Simulation summary

Measurements on Ca2Mg5Si8O24H2 (C2/m) find a static permittivity of 7.6 (tremolite). tremolite (Ca2Mg5Si8O24H2) was studied in HSEsol, where its static dielectric constant equals 6.5.

In the lab, Ba2GdNbO6 (I4/m) shows a static permittivity of 40 (Hakki-Coleman resonator). Within PBE+D3, barium gadolinium niobate (I4/m) is found to have a static dielectric constant of 49.8.

Measurements on CdF2 (Fm-3m) find a static permittivity of 8.33 (300 K, 100 kHz to 10 MHz). Within r2SCAN+D3, cubic cadmium difluoride is found to have a static dielectric constant of 7.7.

Experiment gives Li2GeO3 (Cmc21) a static permittivity of 6.36 (powder, Hakki-Coleman microwave resonator). lithium metagermanate (Cmc2_1) was studied in RPBE, where its static dielectric constant equals 7.3.

Experiment gives SnCaSiO5 (C2/c) a static permittivity of 11.4 (polycrystal, microwave dielectric measurement). malayaite (SnCaSiO5) was studied in r2SCAN0, where its static dielectric constant equals 16.0.

In the lab, ZnS (ZnS type) shows a static permittivity of 8.3. wurtzite ZnS (P63mc) was studied in r2SCAN+rVV10, where its static dielectric constant equals 8.3.

In experiments on CaS (Fm-3m), the static permittivity is 9.3. Within DFT (r2SCAN), rock-salt calcium monosulfide (Fm-3m) is found to have a static dielectric constant of 10.8.

In experiments on RbCl (Fm-3m), the static permittivity is 5 (NaCl type). rock-salt rubidium chloride was studied in DFT (LDA), where its static dielectric constant equals 4.9.

In the lab, BaTi5O11 (P21/c) shows a static permittivity of 42 (ceramic, microwave frequency, sintered at 1120 C). barium pentatitanate (P2_1/c) was studied in r2SCAN+D4, where its static dielectric constant equals 46.9.

barium zinc diphosphate (P-1) was studied in PBE0, where its static dielectric constant equals 9.0.

Experimentally, MnWO4 (P2/c) has a static permittivity of 19.3 (298 K, eps11 component, 5-500 kHz). hübnerite (manganese tungsten oxide) was studied in HSE06+D3 (remark: D3 may have made this false), where its static dielectric constant equals 14.9.

Experiment gives Ba(N3)2 (P21/m) a static permittivity of 7.7. barium diazide (P2_1/m) was studied in PBE0, where its static dielectric constant equals 7.5.

In the lab, CsI (Pm-3m) shows a static permittivity of 6.59. Within B3LYP, CsCl-type caesium iodide (Pm-3m) is found to have a static dielectric constant of 10.3.

Experimentally, ZrS2 (P-3m1) has a static permittivity of 34.5 (in the basal plane, infrared reflectivity). 1T-zirconium disulphide (P-3m1) was studied in HSE06+D3, where its static dielectric constant equals 27.9.

As measured, Sr(NO3)2 (Pa-3) has a static permittivity of 5.17. Within r2SCAN0, strontium dinitrate (Pa-3) is found to have a static dielectric constant of 5.5.

Measurements on LiF (Fm-3m) find a static permittivity of 9.27 (298 K, static field). lithium fluoride (Fm-3m) was studied in r2SCAN0, where its static dielectric constant equals 8.2.

In the lab, Ba3MgNb2O9 (P-3m1) shows a static permittivity of 31 (ceramic, microwave frequency). 1:2 ordered perovskite barium magnesium niobium oxide was studied in r2SCAN+D3, where its static dielectric constant equals 35.8.

In experiments on Mg2Si (Fm-3m), the static permittivity is 18.8. antifluorite dimagnesium silicide was studied in HSEsol, where its static dielectric constant equals 20.2.

Experimentally, RbMnF3 (Pm-3m) has a static permittivity of 7.1 (single crystal, infrared reflectivity at room temperature). cubic rubidium trifluoromanganate was studied in DFT (LDA), where its static dielectric constant equals 9.3.

In experiments on Sr2AlNbO6 (Fm-3m), the static permittivity is 19 (ceramic, at 8.3 GHz, sintered in oxygen). Within RPBE, Sr2AlNbO6 (Fm-3m) is found to have a static dielectric constant of 35.1.

mullite-type Mn2BiO5 was studied in DFT (PBE), where its static dielectric constant equals 31.4.

As measured, Sb2Se3 (Pnma) has a static permittivity of 110 (approximate, at 10 GHz). Within DFT (PBEsol), orthorhombic diantimony triselenide (Pnma) is found to have a static dielectric constant of 80.3.

When CaMg(CO3)2 (R-3) is measured, the static permittivity is 6.8 (dolomite, mean value for natural mineral). Within DFT (PBEsol), dolomite CaMg(CO3)2 (R-3) is found to have a static dielectric constant of 7.9.

As measured, Mg2Ge (Fm-3m) has a static permittivity of 21.7. antifluorite Mg2Ge (Fm-3m) was studied in revPBE+D3, where its static dielectric constant equals 20.9.

As measured, Sr2YNbO6 (P21/c) has a static permittivity of 32 (ceramic, microwave frequency). Within HSEsol, monoclinic double perovskite strontium yttrium niobate is found to have a static dielectric constant of 28.8.

When TeO2 (P41212) is measured, the static permittivity is 23.44 (single crystal). alpha-TeO2 (P41212) was studied in B3LYP, where its static dielectric constant equals 20.8.

When LiNb3O8 (P21/c) is measured, the static permittivity is 34. Within revPBE, LiNb3O8 (P21/c) is found to have a static dielectric constant of 39.3.

Experimentally, Sc2O3 (Ia-3) has a static permittivity of 14. Within DFT (r2SCAN), cubic Sc2O3 (Ia-3) is found to have a static dielectric constant of 15.6.

Experimentally, BaSe (Fm-3m) has a static permittivity of 10.7. B1 barium monoselenide was studied in r2SCANh, where its static dielectric constant equals 11.9.

zinc-blende beryllium telluride was studied in RPBE, where its static dielectric constant equals 8.6.

In the lab, CsCl (Pm-3m) shows a static permittivity of 7.2 (table mostly at 300 K). alpha-caesium chloride (Pm-3m) was studied in revPBE, where its static dielectric constant equals 16.2.

When Ta3Ba4LiO12 (8H) is measured, the static permittivity is 28 (polycrystal, 298 K). Within BLYP, 8H hexagonal perovskite Ta3Ba4LiO12 is found to have a static dielectric constant of 63.6.